Within PBE0, orthorhombic Sb2Se3 is found to have a calculated VBM–CBM gap of 2.1 eV. When it is measured, the band gap is 1.2 eV (300 K). Within an optimally tuned hybrid with spin-orbit coupling, paraelectric SbSI [Pnma] (on the r2SCAN+rVV10 structure) is found to have a calculated VBM–CBM gap of 2.3 eV. In experiments on SbSI (Pnma), the optical gap is 1.95 eV (paraelectric, 300 K, optical absorption edge). Within r²SCAN0, pyrochlore Sn2Ta2O7 (structure from r2SCAN relaxation) is found to have a calculated VBM–CBM gap of 3.1 eV. cooperite (PtS) (structure from r2SCAN relaxation) was studied in DD-r²SCANH with spin-orbit coupling, where its calculated VBM–CBM gap equals 1.3 eV. In experiments on it, the band gap is 0.64 eV (tetragonal, B17, polycrystal, thermal gap, p-type). Within HSEsol, monoclinic Li2ZrO3 [C2/c] is found to have a calculated VBM–CBM gap of 5.5 eV. As measured, it has a smallest direct gap of 5.5 eV (powder, UV-vis diffuse reflectance). YCl3 [C2/m, no. 12] was studied in r²SCANh, where its calculated VBM–CBM gap equals 6.1 eV. CrOCl [Pmmn, no. 59] (structure optimized with r2SCAN+rVV10+U) was studied in HSE06, where its calculated VBM–CBM gap equals 3.3 eV. In experiments on it, the band gap is 2.8 eV (bulk). orthorhombic ZnSiN2 (structure from r2SCAN relaxation) was studied in G0W0@PBE, where its calculated VBM–CBM gap equals 5.0 eV. Within rVV10, Sr3Cu2Sc2O5S2 [I4/mmm, no. 139] is found to have a calculated VBM–CBM gap of 1.6 eV. In experiments on it, the band gap is 3.3 eV (polycrystal, 295 K, diffuse reflectance). Within evGW0, Li4GeS4 [Pnma, no. 62] (structure from r2SCAN relaxation) is found to have a calculated VBM–CBM gap of 4.8 eV. In experiments on it, the band gap is 4.13 eV (orthorhombic). LBO (LiB3O5) (structure from r2SCAN relaxation) was studied in mBJ, where its calculated VBM–CBM gap equals 9.3 eV. In experiments on LiB3O5 (Pna21), the optical gap is 8.0 eV (single crystal, absorption edge at 155 nm). Within HSE06, chalcopyrite AgAlTe2 is found to have a calculated VBM–CBM gap of 2.1 eV. In experiments on AgAlTe2 (I-42d), the band gap is 2.35 eV (chalcopyrite). Within LDA, InBr [Cmcm, no. 63] is found to have a calculated VBM–CBM gap of 0.4 eV. Measurements on it find a band gap of 2.13 eV (single crystal, 2 K, wavelength-modulated absorption). Within LDA, monoclinic GaTe [C2/m, no. 12] is found to have a calculated VBM–CBM gap of 0.7 eV. As measured, GaTe (C2/m) has a band gap of 1.7 eV (monoclinic). sillenite Bi12TiO20 was studied in HSE06, where its calculated VBM–CBM gap equals 3.6 eV. Experimentally, Bi12TiO20 (I23) has an optical gap of 2.9 eV (sillenite, approximate absorption edge). Pr3Ga3Ge2O10S3 [P-62c, no. 190] (structure from r2SCAN relaxation) was studied in LC-ωPBE (remark: 4f levels left out), where its calculated VBM–CBM gap equals 9.9 eV.